| Compound | Space group | System | Method | Result | experimental value |
|---|---|---|---|---|---|
| TlPaO4 | P4/nbm, no. 125 | - | r2SCAN | density 10.39 g/cm³; cohesive energy 5.85 eV/atom | - |
| SnNb2O6 | P-31m | - | r2SCAN+rVV10 | volume 13.7 Å³/atom | SnNb2O6 (C2/c): volume 12.87 Å³/atom (diffraction) |
| LiVH4 | P4/mmm, no. 123 | element: H | PET-OMat, harmonic, on a structure that the potential relaxed and DFT didn't | lowest optical phonon at Γ (negative if imaginary) by a learned potential 288 cm⁻¹; highest phonon at Γ without the LO shift by a learned potential 1398 cm⁻¹; lowest phonon among the waves that double the cell (negative if imaginary) by a learned potential 97 cm⁻¹; most imaginary phonon (negative, or 0 if there is none) by a learned potential 0 cm⁻¹; top of the phonon spectrum by a learned potential 1419 cm⁻¹; mean phonon frequency by a learned potential 802 cm⁻¹ | - |
| BiHF6 | P21 | - | r2SCAN+rVV10 | energy of formation -1.90 eV/atom | - |
| boron nitride | F-43m, no. 216 | - | r2SCAN | electronic permittivity 4.45; lowest optical vibration at Γ 1044 cm⁻¹; highest vibration at Γ, with the longitudinal shift 1302 cm⁻¹; mean frequency of the polar vibrations 1044 cm⁻¹ | electronic permittivity 4.5 |
| CaB2C4 | Amm2, no. 38 | - | PBEsol, Reuss's bound at 300 K | Reuss bulk modulus at 300 K by PBEsol 110.9 GPa | - |
| MgBr2O4 | P21/c | - | HSE06 | theoretical least direct gap 3.49 eV | - |
| SrBeO2 | Cmce, no. 64 | - | r2SCAN | mean electron mass 0.50 m_e | - |
| Ac2O2Te | I4/mmm, no. 139 | - | an optimally tuned hybrid with spin-orbit coupling | theoretical band gap 3.21 eV | - |
| SrIrAs | P213 | - | PBEsol | phonon-limited resistivity at 300 K 45.4 μΩ cm | - |
| Ga2Se2S | Imm2, no. 44 | - | HSE06 | theoretical band gap 2.38 eV | - |
| LaIBr2 | Cmcm, no. 63 | - | r2SCAN+rVV10 | energy of formation -2.11 eV/atom | - |
| SrPb4(PO4)3(OH) | P63, no. 173 | - | r2SCAN | energy of formation -2.19 eV/atom | - |
| rock-salt BaS | Fm-3m | - | HSE06 | theoretical least direct gap 3.28 eV | smallest direct gap 3.94 eV (NaCl type, single crystal, 2 K, direct gap at X point) |
| Pt3C2O2 | P-31m, no. 162 | wavelength: 1064, thickness: 10 | PBEsol | yellowness b* 2; chroma C* 4; share of sunlight that a flat surface absorbs 49 %; transmittance of daylight through a film 10 nm thick 48 %; width of the hyperbolic range of photon energy 1.28 eV; contrast of the reflectance between polarisations at 1064 nm 48 points | - |
| AsTeI | Pnma | - | r2SCAN+D4 | net moment 0.00 μB/atom | - |
| tin(II) selenide | Pmn21, no. 31 | - | r2SCAN | hole mass in the heaviest direction 0.79 mₑ; holes' distance to the next band at their edge 0.47 eV; electrons' least distance to the next band, among the states near their edge 0.40 eV; holes' least distance to the next band, among the states near their edge 0.22 eV; mean mass of the heavier carrier 0.31 mₑ | SnSe (orthorhombic, distorted NaCl, Pnma): hole mass 0.15 m_e |
| Na2LiPd3 | R-3m, no. 166 | - | PBEsol | phonon-limited resistivity at 300 K 5.8 μΩ cm | - |
| CdZn(CO3)2 | P-1, no. 2 | - | r2SCAN | shear modulus 43 GPa; Young's modulus 115 GPa | - |
| Sr3TbHg3Tl | R-3m, no. 166 | - | PBEsol | mean linear thermal expansion at 300 K in the full quasi-harmonic approximation by PBEsol 23.8 10⁻⁶/K; share of the other modes' expansion at 300 K that stiffening modes cancel, by PBEsol 0.0 %; adiabatic warming under pressure at 300 K by PBEsol 12.8 K/GPa | - |
| PbSiP | P-3m1, no. 164 | - | r2SCAN, from the Fermi surface | mean plasma frequency 4.13 eV | - |
| lutetium oxide bromide | P4/nmm, no. 129 | temperature: 300 | Boltzmann equation in r2SCAN+rVV10 | mean lattice thermal conductivity at 300 K by the Boltzmann equation in r2SCAN 5.42 W/(m K); lattice thermal conductivity in its worst direction at 300 K by the Boltzmann equation in r2SCAN 0.75 W/(m K); ratio of the lattice thermal conductivity in r2SCAN with dispersion forces at 300 K in the best direction to that in the worst 10.4; mean width of the phonons, as a share of their frequency, in r2SCAN with dispersion forces at 300 K 1.9 %; share of the lattice thermal conductivity that is tunnelling between modes at 300 K by the Boltzmann equation in r2SCAN 2 % | - |
| RbZn4As3 | P4/mmm, no. 123 | - | HSE06 with spin-orbit coupling | spin splitting at the conduction edge in HSE06 0.000 meV; band gap with spin-orbit coupling in HSE06 0.54 eV; spin splitting at the valence edge in HSE06 0.000 meV; split-off energy of the valence edge in HSE06 0.316 eV; Rashba coefficient of the conduction edge in HSE06 0.00 eV Å; Rashba coefficient of the valence edge in HSE06 0.00 eV Å | band gap 0.58 eV (polycrystal, Arrhenius fit of intrinsic resistivity above 595 K) |
| Zr3Ru3SbAs2 | P-62m | - | r2SCAN | net moment 0.00 μB/atom | - |
| wurtz-stannite Li2CdSiS4 | - | - | DD-RSH-CAM with spin-orbit coupling | theoretical band gap 4.77 eV | band gap 3.76 eV (orthorhombic) |
| NbGa3 | I4/mmm, no. 139 | - | r2SCAN | energy of formation -0.35 eV/atom | - |
| KBaSiP2 | Fmmm, no. 69 | - | PBE | net moment 0.00 μB/atom | - |
| Na4BaAs2 | R-3m, no. 166 | - | HSE06 | theoretical band gap 1.25 eV | - |
| ReZn4 | I4/m, no. 87 | - | PBEsol | density 10.76 g/cm³; states at Fermi level 0.73 per eV per atom | - |
| Tl3V5O14 | P31m, no. 157 | - | r2SCAN | energy of formation -2.21 eV/atom | - |
| Na2TaNbS4 | P-6m2, no. 187 | temperature: 300 | r2SCAN | lattice thermal conductivity in its best direction at 300 K by the Boltzmann equation in r2SCAN 19.63 W/(m K); lattice thermal conductivity in r2SCAN at 300 K in the worst direction 2.52 W/(m K); ratio of the lattice thermal conductivity in r2SCAN at 300 K in the best direction to that in the worst 7.8; mean lattice thermal conductivity with one isotope of each element at 300 K by the Boltzmann equation in r2SCAN 14.00 W/(m K); mean width of the phonons, as a share of their frequency, in r2SCAN at 300 K 0.8 %; share of the lattice thermal conductivity that is tunnelling between modes at 300 K by the Boltzmann equation in r2SCAN 1 % | - |
| orthorhombic dicalcium germanide | - | - | r2SCAN | electronic permittivity 12.82; lowest optical vibration at Γ 74 cm⁻¹; highest vibration at Γ, with the longitudinal shift 231 cm⁻¹ | - |